Task: estimate the r2SCAN result for orthorhombic trinickel boride in Pnma (at p = 12 GPa).
Answer: longest distance from Ni to its first shell of neighbours 2.005 Å and change in volume -4.260 %

Task: estimate the HSE06@PBE result for trigonal ZrPCl in P3m1 (biaxially strained by -1.6% in the (0001) plane).
Answer: theoretical smallest direct gap 2.583 eV

Task: estimate the revPBE result for rock-salt scandium monobismuthide in Fm-3m.
Answer: density of states within about 0.2 eV of the Fermi level 0.195 states/eV per atom, mean Fermi velocity 5.938 10⁵ m/s, shear modulus (Hill average) 29.28 GPa, Young's modulus (Hill average) 74.75 GPa, elastic constant C11 124.2 GPa and elastic constant C12 21.43 GPa

Q: What does LDA give for cubic Rb3Bi (ε_[110] = +1.6%, uniaxial)?
A: The density of states within about 0.2 eV of the Fermi level is 0.040 states/eV per atom.

Q: What does PBE+U give for monoclinic NaCrMo2O8 in C2/c?
A: The lattice constant a is 9.597 Å, the lattice constant b is 11.65 Å, the lattice constant c is 5.029 Å and the β of the conventional cell is 91.40 °.

Task: estimate the rigid-ion Morse (force field) result for thortveitite-type scandium pyrosilicate (biaxially strained by +2% in the (001) plane).
Answer: energy relative to the unstrained cell 6.381 meV/atom and mean in-plane stress, positive in tension 4.251 GPa

Task: estimate the r2SCAN result for orthorhombic InMnO3 in Pnma.
Answer: net magnetic moment 0.80 μB per atom

Task: estimate the PET-OMat-S (machine-learned potential) result for ZrTi2Cr2N5 in R3m.
Answer: bulk modulus 235 GPa

Q: What does LDA give for tetragonal Si2GeC in P-4m2 (ε_[110] = -1.6%, uniaxial)?
A: The volume is 14.7 Å³ per atom.

Task: estimate the MACE-MPA-0+D3(BJ) (machine-learned potential) result for trigonal SnSiO4 in P-3m1 (remark: without LO-TO splitting).
Answer: highest zone-center phonon frequency 1099 cm⁻¹

Q: What does revPBE give for tetragonal Mg2SSe in P-4m2?
A: The lowest optical phonon at the zone centre (negative if imaginary) is 111.3 cm⁻¹.

Q: What does r2SCAN give for cubic perovskite silver tantalate (biaxially strained by -3% in the (001) plane)?
A: The volume is 11.9 Å³ per atom.
In experiments on unstrained AgTaO3 (R3c), the volume is 12.10 Å³/atom (diffraction).